Calculated properties

As measured, unstrained Ge (Fd-3m) has a volume of 22.63 Å³/atom (diffraction). We ran GFN1-xTB (tight binding) on 4H-germanium (-3% (0001) biaxial strain) and found that its atomic volume is 23.4 Å³ per atom. We ran revPBE on Cd2SeSO6 (Pm, no. 6) and found that its computed Eg is 2.58 eV. Measurements on Ga0.5In0.5As (alloy, F-43m) find a band gap of 0.72 eV (polycrystal, 300 K, direct, n = 5e16 to 2.5e18 cm-3, photoconductivity). When CuAu-I ordered Ga0.5In0.5As (at p = 1.5 GPa) is calculated with HSE06, the computed minimum direct band gap is 0.801 eV. When VNiAsO6 (Cc, no. 9) is calculated with PBEsol, the cell parameter a is 9.910 Å, the cell length b is 8.844 Å, the cell length c is 5.466 Å, the density is 4.136 g cm⁻³, the average nearest-neighbor distance ⟨dNN⟩ is 1.719 Å and the conventional unit-cell parameter β is 109.9 degrees.